We ran DFT (PBEsol) on rutile-phase TiO₂ containing 2 Ga in place of Ti and 1 vacant O site per 8 formula units (lowest-energy site configuration examined, film of (110) orientation biaxially strained to 0%, P1 space group, axes as in ideal rutile with b ≥ a) (remark: not checked against measurements; for one orientation of the dopants) and found that its lattice parameter along the a axis is 4.593 angstrom, its cell length b is 4.596 angstrom, its length of lattice vector c is 2.968 angstrom, its unit-cell volume per formula unit (V/Z) is 31.32 Å3 and its max. cell-angle deviation from 90° is 1.9 degrees.
In the lab, LaNi2Si (R-3m) shows a = 4.026, c = 15.066 Å (SrCu2Ga type, rhombohedral, single crystal, 300 K, hexagonal setting, single-crystal XRD). We ran DFT (PBEsol) on LaNi2Si (R-3m) and found that its unit-cell edge length a is 3.9712 angstrom and its length of lattice vector c is 14.8793 angstrom.
We ran r2SCAN meta-GGA on wurtzite Ga0.75Sc0.25N with B on 8.33% of the cation sites (stress-free, one quasi-random Ga32Sc12B4N48 cell) (remark: not checked against measurements) and found that its cell parameter a is 3.255 angstrom and its unit-cell dimension along the c axis is 5.141 angstrom.
When Sr₃Ti₂O₇ in the Ruddlesden-Popper structure with lanthanum on strontium sites and aluminum on titanium sites (1 La and 1 Al in 2 formula units) (lowest arrangement found, stress-free, space group Amm2, the ideal Ruddlesden-Popper cell's axes a ≤ b) is calculated with r²SCAN+rVV10 (remark: not checked against measurements), the lattice parameter along the a axis is 3.856 angstrom, the cell length b is 3.856 angstrom, the length of lattice vector c is 20.232 angstrom, the unit-cell volume per formula unit (V/Z) is 150.45 Å3, the average M–X–M angle between connected octahedra is 179.0 degrees and the max. cell-angle deviation from 90° is 0.1 degrees.
When the perovskite modification of SrSnO₃ (P1̄ film in (110) orientation, strained 0% along both in-plane directions, a ≤ b in the pseudocubic basis) is calculated with DFT-LDA (remark: not checked against measurements; functionals give different space groups), the lattice parameter along the a axis is 4.001 angstrom, the cell length b is 4.010 angstrom, the length of lattice vector c is 4.006 angstrom, the unit-cell volume per formula unit (V/Z) is 64.26 Å3, the average M–X–M angle between connected octahedra is 155.7 degrees and the max. cell-angle deviation from 90° is 0.1 degrees.
When vacancy-compensated layered hexagonal Al₀.₇₅Sc₀.₂₅N (buckling fixed at zero, 18.8 cation% Be, 6.25% of N sites vacant) (stress-free, Al₂₇Sc₁₂Be₉N₄₅ SQS supercell, one configuration) is calculated with DFT-LDA (remark: not checked against measurements), the cell parameter a is 3.344 angstrom and the unit-cell dimension along the c axis is 4.172 angstrom.
We ran r²SCAN+rVV10 on Hf-doped rocksalt AlN with Hf on 6.25% of cation sites and charge-compensating cation vacancies on 2.08% (stress-free, Al₄₄Hf₃N₄₈ SQS supercell, one configuration) (remark: not checked against measurements) and found that its cell parameter a is 4.082 angstrom.
As measured, Rh (Fm-3m) has a = 3.804 Å (fcc). When Rh (Fm-3m) is calculated with r2SCAN meta-GGA, the unit-cell edge length a is 3.8006 angstrom.
We ran HSE06 hybrid DFT on HfO₂ (polar orthorhombic Pca2₁) doped with Al on 12.5% of the cation sublattice and charge-balanced by vacancies on 3.12% of O sites (stress-free, Hf₂₈Al₄O₆₂ SQS supercell, one configuration) (remark: not checked against measurements; a more distorted form of the stress-free polar phase is lower) and found that its cell parameter a is 5.283 angstrom, its b-axis length is 4.982 angstrom and its unit-cell dimension along the c axis is 5.053 angstrom.
We ran DFT (PBEsol) on TiO₂:N,F (rutile, 1 N_O + 1 F_O in 8 f.u.) (space group Cm, lowest-energy configuration sampled, fully relaxed at zero pressure, a ≤ b in the parent rutile frame) (remark: not checked against measurements) and found that its lattice parameter along the a axis is 4.608 angstrom, its cell length b is 4.608 angstrom, its length of lattice vector c is 2.960 angstrom, its unit-cell volume per formula unit (V/Z) is 31.42 Å3 and its max. cell-angle deviation from 90° is 0.9 degrees.
When layered hexagonal phase of ZnO with a magnesium cation fraction of 16.7%, constrained to stay flat (stress-free, Zn₄₀Mg₈O₄₈ SQS supercell, one configuration) is calculated with r2SCAN meta-GGA (remark: not checked against measurements), the cell parameter a is 3.433 angstrom and the unit-cell dimension along the c axis is 4.410 angstrom.
When sodium- and gallium-codoped wurtzite ZnO, with 25% and 25% of cation sites occupied, respectively (stress-free, Zn₂₄Na₁₂Ga₁₂O₄₈ SQS supercell, one configuration) is calculated with DFT (PBEsol) (remark: not checked against measurements), the cell parameter a is 3.310 angstrom and the unit-cell dimension along the c axis is 5.259 angstrom.
When an anatase TiO₂ supercell of 12 formula units with 2 Ti replaced by Al and 1 O vacancy (one SQS supercell relaxed to zero stress, P1 symmetry, parent anatase axes, a ≤ b) is calculated with DFT-LDA (remark: not checked against measurements), the lattice parameter along the a axis is 3.680 angstrom, the cell length b is 3.795 angstrom, the length of lattice vector c is 9.529 angstrom, the unit-cell volume per formula unit (V/Z) is 33.27 Å3 and the max. cell-angle deviation from 90° is 0.5 degrees.
We ran r2SCAN meta-GGA on layered hexagonal phase of Al₀.₆₇Sc₀.₃₃N with silicon on 6.25% of the cation sites and a compensating cation-vacancy concentration of 2.08% of those sites, constrained to stay flat (stress-free, Al₂₈Sc₁₆Si₃N₄₈ SQS supercell, one configuration) (remark: not checked against measurements) and found that its cell parameter a is 3.415 angstrom and its unit-cell dimension along the c axis is 4.309 angstrom.
We ran DFT (PBEsol) on NaCl-type AlN with Gd substituting 4.17% of the cations (stress-free, Al₄₆Gd₂N₄₈ SQS supercell, one configuration) (remark: not checked against measurements) and found that its cell parameter a is 4.101 angstrom.
When RP Ba₃Ti₂O₇ ((001) film at 0% biaxial strain, space group Fmm2, the ideal Ruddlesden-Popper cell's axes a ≤ b) is calculated with DFT-LDA (remark: not checked against measurements), the lattice parameter along the a axis is 3.947 angstrom, the cell length b is 3.947 angstrom, the length of lattice vector c is 20.956 angstrom, the unit-cell volume per formula unit (V/Z) is 163.25 Å3 and the average M–X–M angle between connected octahedra is 177.6 degrees.
When rock salt AlN with Mg on 8.33% of the cation sites and Hf on 8.33% of the cation sites (stress-free, one quasi-random Al40Mg4Hf4N48 cell) is calculated with r2SCAN meta-GGA (remark: not checked against measurements), the cell parameter a is 4.123 angstrom.
When OsLaSi₃ (I4mm) is calculated with r2SCAN meta-GGA, the unit-cell edge length a is 4.285 angstrom and the length of lattice vector c is 9.999 angstrom.
When layered hexagonal phase of Al₀.₇₅Sc₀.₂₅N with an indium cation fraction of 2.08%, constrained to stay flat (stress-free, Al₃₅Sc₁₂InN₄₈ SQS supercell, one configuration) is calculated with r2SCAN meta-GGA (remark: not checked against measurements), the cell parameter a is 3.407 angstrom and the unit-cell dimension along the c axis is 4.274 angstrom.
When rutile TiO2 with 2 Sc for Ti and 1 O vacancy in 8 formula units (lowest arrangement found, (110) film clamped to the lattice of MoO2, space group Cm, the ideal rutile cell's axes a ≤ b) is calculated with r²SCAN+rVV10 (remark: not checked against measurements; for one orientation of the dopants), the lattice parameter along the a axis is 4.983 angstrom, the cell length b is 4.994 angstrom, the length of lattice vector c is 2.782 angstrom, the unit-cell volume per formula unit (V/Z) is 34.40 Å3 and the max. cell-angle deviation from 90° is 6.5 degrees.
We ran DFT (PBEsol) on Hf₀.₅Zr₀.₅O₂ (polar orthorhombic Pca2₁) doped with Y on 6.25% of the cation sublattice and charge-balanced by vacancies on 1.56% of O sites ((001) film, -1% biaxial strain, one Hf₁₅Zr₁₅Y₂O₆₃ SQS) (remark: not checked against measurements) and found that its cell parameter a is 5.201 angstrom, its b-axis length is 4.999 angstrom and its unit-cell dimension along the c axis is 5.119 angstrom.
We ran r2SCAN meta-GGA on In-doped wurtzite GaN with In on 33.3% of cation sites ((0001) film, +2% biaxial strain, one Ga₃₂In₁₆N₄₈ SQS) (remark: not checked against measurements) and found that its cell parameter a is 3.370 angstrom and its unit-cell dimension along the c axis is 5.297 angstrom.
We ran r²SCAN+rVV10 on perovskite-phase CaTiO₃ with 2 niobium substituted for titanium and 1 calcium vacancy for every 8 formula units (lowest-energy configuration found, zero stress, space group P1, pseudocubic axes with a ≤ b ≤ c) (remark: not checked against measurements) and found that its lattice parameter along the a axis is 3.822 angstrom, its cell length b is 3.827 angstrom, its length of lattice vector c is 3.837 angstrom, its unit-cell volume per formula unit (V/Z) is 56.11 Å3, its average M–X–M angle between connected octahedra is 154.1 degrees and its max. cell-angle deviation from 90° is 1.1 degrees.
When magnesium- and silicon-codoped wurtzite Al₀.₆₇Sc₀.₃₃N, with 8.33% and 8.33% of cation sites occupied, respectively (stress-free, Al₂₄Sc₁₆Si₄Mg₄N₄₈ SQS supercell, one configuration) is calculated with HSE06 hybrid DFT (remark: not checked against measurements), the cell parameter a is 3.270 angstrom and the unit-cell dimension along the c axis is 5.000 angstrom.